1. Al5Sb3Te3 in Cm: HSE06 volume 30.8 Å³ per atom
2. hexagonal Zr$_5$Sn$_4$ in No. 193: r2SCAN+rVV10 volume 22.1 Å³ per atom
3. monoclinic Cs$_2$Zn$_3$F$_8$ in No. 12: r²SCAN volume 17.6 Å³ per atom
4. Pr12Ni6Zn in Im-3: r²SCAN volume 26.8 Å³ per atom
5. orthorhombic TlSrCl$_3$ in No. 63: rev-vdW-DF2 volume 30.8 Å³ per atom
6. orthorhombic Sc$_3$Ni$_4$Si$_4$ in No. 71: r2SCAN+rVV10 volume 14.0 Å³ per atom
7. orthorhombic Ra$_2$MgO$_3$ in No. 71: r2SCAN+rVV10 volume 18.8 Å³ per atom
8. Ba5Nb4O15 in P-3m1: r²SCAN volume 14.4 Å³ per atom [measured: volume 14.28 Å³/atom (298 K, diffraction)]
9. monoclinic CuAs$_2$O$_6$ in No. 15: r2SCAN+U volume 9.9 Å³ per atom
10. cubic PtSnSe in No. 198: r²SCAN volume 21.0 Å³ per atom
11. monoclinic BaBe(PO$_4$)F in No. 9: r²SCAN volume 12.4 Å³ per atom [measured: BaBe(PO4)F (P1): volume 12.49 Å³/atom (diffraction)]
12. BaLuAgSe3 in Cmcm: r2SCAN+rVV10 volume 26.0 Å³ per atom
13. monoclinic Rh$_2$InGe in No. 14: r2SCAN+rVV10 volume 16.8 Å³ per atom
14. YGa6 in P4/nbm: r²SCAN volume 18.9 Å³ per atom [measured: volume 19.07 Å³/atom (diffraction)]
15. Ti7W8 in P42/mnm: r²SCAN volume 16.4 Å³ per atom
16. hexagonal cadmium monosulfide in No. 186: HSE06 volume 25.5 Å³ per atom [measured: CdS (F-43m): volume 24.81 Å³/atom (diffraction)]
17. hexagonal ThCo$_2$Ga$_3$ in No. 191: r²SCAN volume 16.0 Å³ per atom
18. orthorhombic CaSc$_4$O$_6$ in No. 63: r²SCAN volume 11.6 Å³ per atom
19. tetragonal PuNiIn$_5$ in No. 123: r²SCAN volume 22.5 Å³ per atom
20. Cd2ZnO3 in Imm2: r²SCAN volume 14.6 Å³ per atom
21. cubic La$_4$Ir$_6$O$_{19}$ in No. 197: r²SCAN volume 12.8 Å³ per atom
22. Fe2Al in P-3m1: r²SCAN volume 12.3 Å³ per atom
23. MnGa2 in P4/mmm: r2SCAN+rVV10 volume 16.1 Å³ per atom
24. orthorhombic AuAlTe$_2$ in No. 72: r2SCAN+rVV10 volume 29.3 Å³ per atom